Calculations on Hg3P2 (Ia-3) with MACE-MPA-0 (machine-learned potential) yield a formation enthalpy of 0.25 eV per atom.
With PBEsol, we obtain for Zr2TiMoN4 (I-4m2) a formation enthalpy of -1.48 eV per atom.
Calculations on Cu2ZnTiS4 (I-42m) with MACE-MPA-0 (machine-learned potential) yield a formation enthalpy of -0.75 eV per atom.
With LAK, we obtain for Hf2SiNb2N5 (Immm) (remark: doubtful: it includes the strain energy of another functional's geometry) a formation enthalpy of -0.99 eV per atom.
With MACE-MPA-0 (machine-learned potential), we obtain for GeSiO4 (Cc) a formation enthalpy of -2.36 eV per atom.
With PET-OMat-S (machine-learned potential), we obtain for YAg2P2 (I4/mmm) a formation enthalpy of -0.43 eV per atom.
Calculations on WTi2VSi4 (Pmm2) with SevenNet-l3i5 (machine-learned potential) (remark: doubtful: it relaxed to a cell whose proportions differ from the given one's by over 8%) yield a formation enthalpy of -0.46 eV per atom.
With PBEsol, we obtain for Zr4AlSn (P-6m2) a formation enthalpy of -0.46 eV per atom.
Calculations on Pd6GeSi5 (P4mm) with PBE (remark: doubtful: it includes the strain energy of another functional's geometry) yield a formation enthalpy of -0.45 eV per atom.
Calculations on L12 Fe3Ge with PBE+rVV10L (remark: doubtful: it includes the strain energy of another functional's geometry) yield a formation enthalpy of -0.11 eV per atom.
With PBEsol, we obtain for Ni2Cu2N (P4/mmm) a formation enthalpy of 0.19 eV per atom.
With PBEsol, we obtain for Heusler Cu2NiSn a formation enthalpy of 0.00 eV per atom. Experiment gives Cu2NiSn (alloy, Fm-3m) a formation enthalpy of -56.39 kJ/mol (298 K, tin solution drop calorimetry).
Calculations on GaWN2 (P6_3/mmc) with SevenNet-l3i5 (machine-learned potential) yield a formation enthalpy of -0.19 eV per atom.
With WC, we obtain for MoRu (P-3m1) (remark: doubtful: it includes the strain energy of another functional's geometry) a formation enthalpy of 0.18 eV per atom.
Calculations on CdSn5O6 (Cmm2) with LDA yield a formation enthalpy of -1.31 eV per atom.
With rVV10, we obtain for GeBi3SbS7 (P3m1) a formation enthalpy of -0.44 eV per atom.
With MS2, we obtain for AgCu (P4/mmm) a formation enthalpy of 0.11 eV per atom.
Calculations on WSnS3Se (P3m1) with PBEsol (remark: doubtful: it includes the strain energy of another functional's geometry) yield a formation enthalpy of -0.38 eV per atom.
Calculations on Sc3Al2N5 (I4/mmm) with PET-OMAD-S (machine-learned potential) yield a formation enthalpy of -1.74 eV per atom.
Calculations on BaCaYBiO6 (F-43m) with PBE yield a formation enthalpy of -2.31 eV per atom.
With rVV10, we obtain for Sr2Ni2O5 (P4/mmm) (remark: doubtful: it includes the strain energy of another functional's geometry) a formation enthalpy of -1.89 eV per atom.
Calculations on B2Al4N3Sb3 (P3m1) with rVV10 yield a formation enthalpy of -0.04 eV per atom.
With AM05, we obtain for Cu6AlBi (Pmm2) (remark: doubtful: it includes the strain energy of another functional's geometry) a formation enthalpy of 0.06 eV per atom.
With MACE-MPA-0 (machine-learned potential), we obtain for InBN2 (C2/m) (remark: doubtful: it includes the strain energy of another functional's geometry) a formation enthalpy of -0.03 eV per atom.